Computed values

crystal & symmetry & case & method & mean atomic volume [Å3/atom] & measured \\
\hline
La3Te2I5 & P21/m & - & r²SCAN+D4 & 40.4 & - \\
triclinic mercury aluminum bromide (Hg₂AlBr₄) & P1̄, triclinic & - & r²SCAN+D4 & 31.6 & - \\
CoPSe & P213 & - & r²SCAN & 14.5 & - \\
GdCu3Ga2 & Cmmm & - & r²SCAN & 15.6 & - \\
rhombohedral thallium yttrium selenide (TlYSe₂) & R3̄m, rhombohedral & - & r²SCAN & 29.1 & - \\
Ti7In2B10 & P-6m2 & - & PBE & 10.9 & - \\
tetragonal potassium tetrafluoroargentate(II) (K₂AgF₄) & I4/mmm, tetragonal & - & r²SCAN & 17.5 & K2AgF4 (Cmce): volume = 17.95 Å³/atom (200 K, diffraction) \\
tetragonal titanium beryllium zinc germanide (TiBe₂ZnGe₂) & P4mm, tetragonal & - & r²SCAN+rVV10 & 13.7 & - \\
orthorhombic potassium copper sulfide (KCu₅S₃) & Pmma, orthorhombic & - & r²SCAN+rVV10 & 17.1 & - \\
UAs & Pm-3m & - & r²SCAN & 22.2 & UAs (Fm-3m): volume = 23.96 Å³/atom (diffraction) \\
trigonal scandium magnesium hydride (Sc₂MgH₆) & P3̄m1, trigonal & - & r²SCAN & 8.9 & - \\
orthorhombic iron nickel germanide (FeNiGe) & Cmcm, orthorhombic & - & r²SCAN & 12.1 & - \\
tetragonal sodium protactinium nitride (NaPaN₂) & I4₁/amd, tetragonal & spin-restricted & r²SCAN & 14.9 & - \\
monoclinic CoFeO(PO₄) & C2/c, monoclinic & - & r²SCAN & 10.9 & CoFeO(PO4) (Pnma): volume = 10.90 Å³/atom (diffraction) \\
trigonal magnesium chromate (MgCrO₄) & P3₁21, trigonal & - & PBE & 19.5 & MgCrO4 (Cmcm): volume = 11.78 Å³/atom (diffraction) \\
hexagonal cesium hexachloroniobate(V) (CsNbCl₆) & P6₃mc, hexagonal & - & PBE & 38.2 & - \\
CaZn2Sb2 & P-3m1 & - & r²SCAN & 25.5 & volume = 25.50 Å³/atom (diffraction) \\
KAgF3 & Pnma & - & r²SCAN & 16.1 & volume = 16.09 Å³/atom (293 K, diffraction) \\
CsAg2Sb2 & I4/mmm & - & r²SCAN+rVV10 & 29.9 & - \\
monoclinic intermetallic CaCu & P2₁/m, monoclinic & - & r²SCAN & 23.6 & - \\
triclinic strontium calcium tungsten oxide (SrCa₂WO₆) & P1̄, triclinic & - & r²SCAN & 14.6 & - \\
LiCrVF6 & P312 & - & r²SCAN+U & 11.2 & - \\
monoclinic francium potassium manganese oxide (Fr₂KMnO₄) & P2₁/m, monoclinic & - & r²SCAN+U & 22.2 & - \\
tetragonal calcium platinum silicide (CaPt₂Si₂) & P4/nmm, tetragonal & - & r²SCAN & 17.4 & - \\